First-principles data

Formula	Symmetry	System	Theory	Remark	Atomic volume [Å³ per atom]	measured
bct In	-	biaxially strained by -1.5% in the (001) plane	PET-OMAD-S (machine-learned potential)	-	26	unstrained In (I4/mmm): volume = 25.49 Å³/atom (diffraction)
Al3InP2As2	Fmm2	-	GFN1-xTB (tight binding)	-	23	-
Pb3HfTi2O9	#65	-	MACE-MPA-0 (machine-learned potential)	-	13	-
Mg4SeTe3	P3m1	+0.5% biaxial strain in the (0001) plane	SevenNet-l3i5 (machine-learned potential)	-	33	-
W4SSe7	#8	+1.5% [100] uniaxial strain	DFT (LDA)	-	20	-
NaCl-type SnS	-	-	SevenNet-l3i5 (machine-learned potential)	-	25	volume = 24.39 Å³/atom (diffraction)
AuCuO4	#38	-	MACE-MPA-0 (machine-learned potential)	doubtful: it relaxed to a cell whose proportions differ from the given one's by over 8%	12	-
Ta2CS	R-3m	-3.6% biaxial strain in the (10-10) plane	DFT-PBEsol	-	13	-
W2MoN3	#155	R32 ordered phase, 67% dissimilar pairs	DFT (LDA)	-	10	-
Tl2TaNbS5O	#47	pressure: 2 GPa	PET-OMAD-S (machine-learned potential)	-	20	-
Ba2ZrTiO6	#99	-	SevenNet-0+D3(BJ) (machine-learned potential)	-	14	-
HfSnS3Se	#8	biaxially strained by -1% in the (001) plane	PBE+D3(BJ)	-	23	-